Computed values

| Crystal | Space group | expt. | Method | Remark | Bulk elastic modulus [GPa] |
|---|---|---|---|---|---|
| P-AuBr | - | - | PET-MAD-S 1.6+D3(BJ) (machine-learned potential) | - | 21 |
| PbCu2S2 | I4/mmm | - | DFT-PBEsol | - | 84 |
| WHfMo2S8 | P-6m2 | - | GFN1-xTB (tight binding) | doubtful: it relaxed to a cell whose proportions differ from the given one's by over 8% | 55 |
| B6N5P | Cm | - | GFN1-xTB (tight binding) | - | 317 |
| IrCu3 | I4/mmm | - | PET-OMat-S (machine-learned potential) | - | 181 |
| MgZr2N3Cl | P4/mmm | - | DFT-r2SCAN | - | 165 |
| 2H-Si0.5Ge0.5 | - | - | MACE-MPA-0 (machine-learned potential) | - | 77 |
| Au3InSn4 | P-3m1 | - | PET-MAD-S 1.6 (machine-learned potential) | - | 55 |
| Hg3S2Te | P3m1 | - | DFT-PBEsol | - | 51 |
| Ga4SnO8 | C2/m | - | MACE-MPA-0 (machine-learned potential) | - | 137 |
| RuPdSn8 | I-4c2 | - | SevenNet-0 (machine-learned potential) | - | 57 |
| VMoGeSi3 | Amm2 | - | PET-OMat-S (machine-learned potential) | - | 172 |
| C15 YAl2 | - | bulk modulus 80 GPa | DFT-PBEsol | - | 82 |
| cubic As2O3 | - | bulk modulus 7 GPa (synchrotron powder XRD equation of state) | rev-vdW-DF2 | - | 14 |
| γ-CuI | F-43m | bulk modulus 36.6 GPa (powder, high-pressure neutron diffraction) | GFN1-xTB (tight binding) | - | 53 |
| TaCo2Ag | P4/mmm | - | PET-OMat-S (machine-learned potential) | - | 203 |
| NaBiHf2O6 | R3 | - | MACE-MPA-0 (machine-learned potential) | - | 120 |
| PbSiGe2 | P3m1 | - | MACE-MPA-0 (machine-learned potential) | - | 55 |
| Li3Ga | Fm-3m | - | MACE-MPA-0 (machine-learned potential) | - | 22 |
| Cu2InGaO4 | P-3m1 | - | PBEsol+U | - | 140 |
| rock-salt TaC | Fm-3m | bulk modulus 330 GPa | DFT-PBEsol | - | 346 |
| Pt2RhCu9 | P4/mmm | - | MACE-MPA-0 (machine-learned potential) | - | 149 |
| HgSbO2 | R-3m | - | DFT-PBEsol | doubtful: it relaxed to a cell whose proportions differ from the given one's by over 8% | 32 |
| Pb3Si | R3m | - | PET-MAD-S 1.6 (machine-learned potential) | - | 38 |